formula  symmetry  case  method  theoretical smallest direct gap [eV]  experiment
Hf3SeS5  P31m, no. 157  2D form, 1L  PBE+D3(BJ)  1.725  bulk Hf3SeS5 (alloy, P-3m1): band gap 1.73 eV (300 K, optical absorption edge)
GaAl4P5  I-4m2, no. 119  (100) surface plane, d_slab = 5.8 Å  BLYP+D3  0.663  -
Ga2TeSe  R3m, no. 160  2D form, thickness of 3 layers  revPBE+D3(BJ)  0.764  GaTe0.5Se0.5 (alloy, monoclinic, C2/m): band gap 1.8 eV (nanostructure, photoluminescence)
HfO2  P42/nmc  (100) surface, 10.8 Å film  r2SCAN  4.280  bulk HfO2 (phase not stated): smallest direct gap 5.9 eV
MgV2O6  C2/m, no. 12  -  r2SCAN  3.023  -
Al2O3  R-3  (11-20) surface, 7.2 Å film  PBE0@PBE  6.089  bulk Al2O3 (α, R-3c): band gap 8.8 eV (direct)
HfGeO4  Cmmm, no. 65  (100) surface plane, d_slab = 9.8 Å  HSE06@PBE  2.187  -
γ-GaSe  R3m, no. 160  2D form, thickness of 2 layers  HSE06@PBE  2.267  GaSe (R3m): band gap 3.0 eV (film, doped, 2 layers, 77 K, Scanning tunnelling spectroscopy)
InGaSe2  Pmn21  sheet, 1 layer  HSE06@PBE  2.544  -
Sn3CGe2  P3m1  (11-20) surface, 4.1 Å film  PBE+rVV10L  0.614  -
GeSi2  C2/m, no. 12  (100) surface plane, 17.5-Å-thick slab passivated with hydrogen  HSE06  1.524  -
monoclinic AlNbO4  C2/m  (100) surface, 11.6 Å film  HSE06@PBE  5.448  -
GaAlSb2  R3m  -  HSE06@PBE  0.643  -
CaHfO2F2  R3m, no. 160  (11-20) surface plane, d_slab = 3.7 Å  HSE06@PBE  6.250  -
ScGaAl2N4  Cm  -  PBE  3.154  -
HgMgTe2  R3m, no. 160  -  HSE06@PBE  0.946  -
Ge4NF4Cl  Cm, no. 8  2D form, 1L  LDA  3.272  -
In2GaP3  Imm2, no. 44  (100) surface plane, d_slab = 4.0 Å  HSE06@PBE  2.561  -
Rb2PdC2  P-3m1, no. 164  (11-20) surface plane, d_slab = 5.3 Å  HSE06@PBE  1.754  bulk Rb2PdC2 (P-3m1): smallest direct gap 2.77 eV (powder, diffuse reflectance)
Si2GeSn  P3m1  (11-20) surface, 4.1 Å film, hydrogen-capped  HSEsol  3.669  -
InP  -  slab cut parallel to the (110) plane, slab thickness of about 8 Å  LAK  1.930  -
InGaN2  R3m  (11-20) surface, 8.5 Å film  PW91  0.632  In0.5Ga0.5N (alloy, wurtzite, P63mc): band gap 1.75 eV (film, 295 K, optical absorption)
orthorhombic V2O5  Pmmn, no. 59  (010) surface plane, d_slab = 5.8 Å  LDA  1.624  bulk V2O5 (Pmmn): smallest direct gap 2.3 eV (powder, diffuse reflectance)
ZnP2  -  slab cut parallel to the (001) plane, slab thickness of about 14 Å  PBE0@PBE  3.225  -
KNaGeF6  F-43m, no. 216  -  revPBE+D3(BJ)  5.726  -
ZrAsBr  P3m1, no. 156  -  optB88-vdW  1.731  -
zinc-blende SiGe  -  (110) surface plane, 3.9-Å-thick slab passivated with hydrogen  HSE06@PBE  2.858  -
In2PSb  P3m1, no. 156  (11-20) surface plane, d_slab = 4.4 Å  PBEsol  1.561  -
MgCdS2  R-3m, no. 166  (11-20) surface plane, d_slab = 7.6 Å  PBE  0.927  -
Pb4SnSe5  I4/mmm  (110) surface, 9.1 Å film  PBEsol  0.516  -
K4SeTe  R-3m  (11-20) surface, 5.6 Å film  HSE06@PBE  2.562  -
Cu2GaAlO4  P-3m1, no. 164  (11-20) surface plane, d_slab = 7.3 Å  HSE06  2.378  -